Computed values

formula  symmetry  functional  result  experiment
LuTa2B4  Immm  DFT-PBE  ΔE$_{f}$ -0.75 eV/atom  -
Gd$_{2}$ReO$_{5}$  #85  DFT-r2SCAN  cell volume per atom 13.1 Å³/atom  volume = 13.13 Å³/atom (diffraction)